Computed values

With r²SCAN, we obtain for CoNi₃Mn₄O₁₂ in C2/m a theoretical band gap on the k-point mesh, which may exceed the true gap (0 if below 0.1 eV) of 0.13 eV.

Calculations on NbRu2Al in P4/mmm with SevenNet-l3i5 (machine-learned potential) yield a minimum optical phonon frequency ω_min at the Γ point (imaginary modes negative) of 97.63 cm^-1.

Calculations on ScIn₂GaN₄ in Cm (-0.5% equibiaxial strain in (001)) with SevenNet-0 (machine-learned potential) yield a ΔE vs. the undeformed cell of 0.454 meV atom⁻¹ and an average in-plane stress (tensile positive) of -1.003 GPa.

With MACE-MPA-0 (machine-learned potential), we obtain for Ti₂PdPtSi₄ in Pm (remark: doubtful: it relaxed to a cell whose proportions differ from the given one's by over 8%) a volume per atom of 15.7 Å^3/atom.

With r2SCAN+D4, we obtain for Cd5ZnO6 in P-6m2 (remark: doubtful) a N(E) within ~0.4 eV of EF of 0.026 states/eV per atom.

Calculations on Zn₂Hg₂Se₃Te in Pm (uniaxial [100] strain of -1.2%) with PBEsol yield a theoretical band gap of 0.00 eV.

Calculations on L12 TiZn3 in Pm-3m (-1% uniaxial strain along [110]) with PBEsol yield a theoretical density of 7.095 g cm⁻³, a mean NN distance of 2.698 Å, a min. Zn–1NN distance of 2.698 Å, a longest Zn bond length in the first coordination shell of 2.733 Å and a ⟨ε⊥⟩ of 0.386 %.

Calculations on Ba₂TaRuO₆ in P4/mmm with MACE-MPA-0 (machine-learned potential) yield a volume per atom of 14.0 Å^3/atom.

With r²SCAN, we obtain for Mn₃FeSn₂O₈ in C2/m a largest local magnetic moment (spin contribution) of 4.500 μB.

With revTPSS, we obtain for AgCu5Al2 in R-3m (remark: doubtful: it includes the strain energy of another functional's geometry) an enthalpy of formation of -0.12 eV/atom.

Calculations on HfTe in P6̄m2 with r²SCAN yield a volume per atom of 23.3 Å^3/atom.

Calculations on Cd₆S₃Se₂Te in P2/m with PET-OMat-S (machine-learned potential) (remark: without LO-TO splitting) yield a top zone-centre optical mode of 255 cm^-1.

With vdW-DF-cx, we obtain for GaAl3As3Sb in Ima2 (remark: doubtful: it includes the strain energy of another functional's geometry) an enthalpy of formation of -0.31 eV/atom.

With MACE-MPA-0 (machine-learned potential), we obtain for AuAg₉InGe in Pm (remark: without LO-TO splitting) a top zone-centre optical mode of 138 cm^-1.

Calculations on SnTeClI in Cm with PBE+D3 yield a N(E) within ~0.4 eV of EF of 0.217 states/eV per atom.

With rSCAN, we obtain for LiSbS2 in C2/c (remark: doubtful: it includes the strain energy of another functional's geometry) an enthalpy of formation of -0.77 eV/atom.

Calculations on Sr₂ZrRuO₆ in P4/mmm (uniaxial [001] strain of -1%) with SevenNet-l3i5 (machine-learned potential) yield a ΔE vs. the undeformed cell of 1.103 meV atom⁻¹ and a uniaxial stress σ (positive in tension) of -2.599 GPa.

With PBEsol, we obtain for cadmium indium sulfide (CdIn₂S₄) in I4̄ a bulk modulus K of 30 GPa. When CdIn2S4 (Fd-3m) is measured, the bulk modulus is 78 GPa (powder, high-pressure X-ray diffraction).

With PBE0@PBE, we obtain for Zn2HfSnO6 in R3 (+1.6% biaxial strain in the (11-20) plane) a theoretical minimum direct energy gap of 5.143 eV.

With PBEsol, we obtain for ZrCo₂ in Fd3̄m (remark: without LO-TO splitting) a top zone-centre optical mode of 313 cm^-1.

Calculations on Ti₂CN in Pmm2 (+1.2% equibiaxial strain in (100)) with PET-OMat-S (machine-learned potential) yield a ΔE vs. the undeformed cell of 4.284 meV atom⁻¹ and an average in-plane stress (tensile positive) of 5.180 GPa.

Calculations on Pd₃Nb₂Se₈ in Pbam with PET-OMat-S+D3(BJ) (machine-learned potential) yield a volume per atom of 21.6 Å^3/atom.

Calculations on V₂Hf₂S₇Se in P3m1 with LDA yield a total magnetic moment per atom of 0.16 μB per atom.

With PBEsol, we obtain for BaSrHfZrO6 in P4/nmm a volume per atom of 14.2 Å^3/atom.